{"compound": "U2Ni3Al", "space_group": "P63/mmc", "system": "+0.8% uniaxial strain along [11-20]", "method": "r2SCAN", "computed energy gap [eV]": 0.00}
{"compound": "MoSe2", "space_group": "P-6m2", "system": "at 2 GPa", "measured": "MoSe2 (P63/mmc) at ambient pressure: band gap = 1.1 eV (indirect)", "method": "HSE06+D3", "computed energy gap [eV]": 1.33}
{"compound": "ordered CdS0.5Se0.5", "space_group": "P3m1", "system": "+1.12% shear strain between [11-20] and [1-100]", "method": "PBEsol", "computed min. direct gap [eV]": 0.599}
{"compound": "NbNiNO", "space_group": "P4/nmm", "method": "HSE06", "volume [Å³/atom]": 9.2}
{"compound": "Co5AgAl6", "space_group": "Cmmm", "method": "r2SCAN", "volume [Å³/atom]": 12.2}
{"compound": "Nb2Mn3Au", "space_group": "P63/mmc", "method": "PBEsol", "electronic density of states near the Fermi level (within about 0.4 eV) [states/eV per atom]": 1.010, "polycrystalline shear modulus in the Voigt-Reuss-Hill approximation [GPa]": 105.1, "VRH-averaged elastic modulus E [GPa]": 276.2, "elastic tensor component C11 [GPa]": 400.5, "elastic tensor component C12 [GPa]": 162.9, "elastic tensor component C13 [GPa]": 177.4}
{"compound": "K4Au2PBi", "space_group": "Amm2", "system": "+1% uniaxial strain along [100]", "method": "LMBJ", "electron effective mass [mₑ]": 0.47}
{"compound": "Sr2Sc2O5", "space_group": "P4/mmm", "method": "SevenNet-0 (machine-learned potential)", "volume [Å³/atom]": 14.8}
{"compound": "CsNbS2", "space_group": "P-6m2", "method": "MVS", "computed min. direct gap [eV]": 1.251}
{"compound": "HfAl2Ga6", "space_group": "P6/mmm", "method": "rSCAN", "remark": "doubtful: the k-mesh, or the interpolation on it, may be too coarse", "electronic density of states near the Fermi level (within about 0.2 eV) [states/eV per atom]": 0.388}
{"compound": "NaCuZrO3", "space_group": "Cmcm", "method": "PBEsol", "computed min. direct gap [eV]": 2.731}
{"compound": "ordered Zr0.5Ti0.5Co", "space_group": "Fm-3m", "method": "EAM (force field)", "volume [Å³/atom]": 15.0}
{"compound": "ScHfCoZn", "space_group": "P4mm", "system": "spins alternating (110) planes", "method": "r2SCAN", "computed energy gap [eV]": 0.00}
{"compound": "SrPd3Au2", "space_group": "P6/mmm", "method": "PBEsol", "remark": "without LO-TO splitting", "ω_max(Γ) [cm⁻¹]": 233}
{"compound": "MgZnSnAl2", "space_group": "I4mm", "method": "r2SCAN", "electronic density of states near the Fermi level (within about 0.2 eV) [states/eV per atom]": 0.328}
{"compound": "RbVBr3", "space_group": "P63/mmc", "measured": "volume = 29.85 Å³/atom (diffraction)", "method": "PBEsol", "volume [Å³/atom]": 29.5}
{"compound": "PtAg2Au2", "space_group": "Cm", "method": "HSE06", "computed energy gap [eV]": 0.00}
{"compound": "LaZrN2", "space_group": "R-3m", "method": "PBEsol", "lowest optical-branch frequency at the BZ center (negative for an imaginary mode) [cm⁻¹]": 125.2}
{"compound": "CdInBiTe", "space_group": "R3m", "method": "SG4", "ΔHf [eV/atom]": -0.09}
{"compound": "Cr2PdTe6", "space_group": "P-31m", "system": "+1% uniaxial strain along [11-20]", "method": "rev-vdW-DF2", "volume [Å³/atom]": 25.3}
{"compound": "ReNi2Pd2Cu3", "space_group": "P4mm", "method": "PET-OMat-S (machine-learned potential)", "volume [Å³/atom]": 12.8}
{"compound": "C11b Cr2Al", "space_group": "I4/mmm", "system": "at 4 GPa", "method": "HSEsol", "electronic density of states near the Fermi level (within about 0.2 eV) [states/eV per atom]": 0.457, "mean Fermi velocity ⟨vF⟩ [10⁵ m/s]": 5.038}
{"compound": "ordered Mg0.25Hg0.5Zn0.25Te", "space_group": "Pmm2", "method": "B3LYP", "computed min. direct gap [eV]": 1.395}
{"compound": "Pd2CrTe4", "space_group": "C2/m", "system": "spins parallel", "method": "HSE06", "remark": "doubtful", "net magnetic moment μ [μ_B/atom]": 0.38}